C<sub>7</sub>H<sub>7</sub>FO<sub>4</sub> [P-1, no. 2] by HSE06+D3 => ρ<sub>calc</sub> 1.579 g/cc, mean nearest-neighbor separation 1.128 Å, cell parameter a 3.689 Å, unit-cell parameter b 7.799 Å, c-axis length 12.98 Å, mean first-shell distance at the F site 1.356 Å
Mg2 Ni1 S4 [Imma, no. 74] by r2SCAN => ρ<sub>calc</sub> 2.960 g/cc, mean nearest-neighbor separation 2.347 Å, cell parameter a 7.057 Å, unit-cell parameter b 7.211 Å, c-axis length 10.39 Å, average distance from the S site to its 4 nearest neighbors 2.428 Å
Co3 Fe1 Zn4 [P4/mmm, no. 123] by PBEsol => ρ<sub>calc</sub> 8.771 g/cc, mean nearest-neighbor separation 2.530 Å, cell parameter a 2.553 Å, c-axis length 14.35 Å, average distance from the Zn site to its 8 nearest neighbors 2.534 Å
In3 Sc5 [C2/m, no. 12] by PBEsol => ρ<sub>calc</sub> 5.130 g/cc, mean nearest-neighbor separation 2.936 Å, cell parameter a 8.437 Å, unit-cell parameter b 14.64 Å, c-axis length 5.969 Å, interaxial angle β in the conventional cell 90.81 degrees
WSn2S4Se2 [P3m1] by r2SCAN+D3(BJ) => ρ<sub>calc</sub> 5.795 g/cc, mean nearest-neighbor separation 2.575 Å, cell parameter a 3.483 Å, c-axis length 19.30 Å, average distance from the Sn site to its 6 nearest neighbors 2.577 Å
Ga1 Mn1 Pd2 [Fm-3m, no. 225] by r2SCAN => ρ<sub>calc</sub> 9.566 g/cc, mean nearest-neighbor separation 2.670 Å, cell parameter a 6.165 Å, average distance from the Pd site to its 8 nearest neighbors 2.670 Å [observed: a = 6.164 Å (130 K, powder X-ray diffraction)]
As1 Cu3 S4 [P-43m, no. 215], under biaxial strain of -1.6% in the (001) plane by r2SCAN => ρ<sub>calc</sub> 4.555 g/cc, mean nearest-neighbor separation 2.262 Å, shortest bond length from As to its first coordination sphere 2.288 Å, longest As bond length in the first coordination shell 2.288 Å, ε<sub>⊥</sub> (normal to the (001) plane) 1.981 % [observed: unstrained As1 Cu3 S4 (enargite, Pmn21): density = 4.463 g/cm³ (299 K)]
Pb3 S1 Te2 [P-3m1, no. 164] by r2SCAN => ρ<sub>calc</sub> 7.880 g/cc, mean nearest-neighbor separation 3.140 Å, cell parameter a 4.488 Å, c-axis length 10.98 Å, mean first-shell distance at the Pb site 3.180 Å
Cr2 N5 Nb2 V1 [P-1, no. 2], P-1 site ordering by r2SCAN => ρ<sub>calc</sub> 6.957 g/cc, mean nearest-neighbor separation 2.075 Å, cell parameter a 5.224 Å, unit-cell parameter b 6.047 Å, c-axis length 6.834 Å
Co1 La1 Si2 [Cmcm, no. 63] by PBEsol => ρ<sub>calc</sub> 6.059 g/cc, mean nearest-neighbor separation 2.503 Å, cell parameter a 4.105 Å, unit-cell parameter b 16.93 Å, c-axis length 4.006 Å, average distance from the Co site to its 4 nearest neighbors 2.288 Å
B8 Cr1 Mn1 [P2/m, no. 10] by r2SCAN => ρ<sub>calc</sub> 4.430 g/cc, mean nearest-neighbor separation 1.777 Å, cell parameter a 4.650 Å, unit-cell parameter b 2.893 Å, c-axis length 5.389 Å, interaxial angle β in the conventional cell 90.09 degrees
Au1 Cd1 Ga1 [Pnma, no. 62] by r2SCAN => ρ<sub>calc</sub> 11.02 g/cc, mean nearest-neighbor separation 2.737 Å, cell parameter a 6.766 Å, unit-cell parameter b 3.986 Å, c-axis length 8.476 Å, average distance from the Cd site to its 16 nearest neighbors 3.269 Å
Cs1 F6 Lu1 Zn1 [P312, no. 149] by PBEsol => ρ<sub>calc</sub> 4.609 g/cc, mean nearest-neighbor separation 2.164 Å, cell parameter a 5.652 Å, c-axis length 6.345 Å, average distance from the Lu site to its 6 nearest neighbors 2.138 Å
Ba3 O9 Ru1 Ti1 Zr1 [Amm2, no. 38] by r2SCAN => ρ<sub>calc</sub> 6.543 g/cc, mean nearest-neighbor separation 2.164 Å, cell parameter a 4.086 Å, unit-cell parameter b 5.743 Å, c-axis length 17.22 Å, mean first-shell distance at the Ba site 2.875 Å
S3 Se1 Si2 [P1, no. 1], P1 site ordering by HSE06+D3 => ρ<sub>calc</sub> 2.352 g/cc, mean nearest-neighbor separation 2.150 Å, cell parameter a 6.516 Å, unit-cell parameter b 6.526 Å, c-axis length 7.939 Å
V2Se3 [R-3c] by r2SCAN (remark: not the ground state; doubtful) => ρ<sub>calc</sub> 6.084 g/cc, mean nearest-neighbor separation 2.476 Å, cell parameter a 6.181 Å, c-axis length 16.77 Å, average distance from the Se site to its 4 nearest neighbors 2.504 Å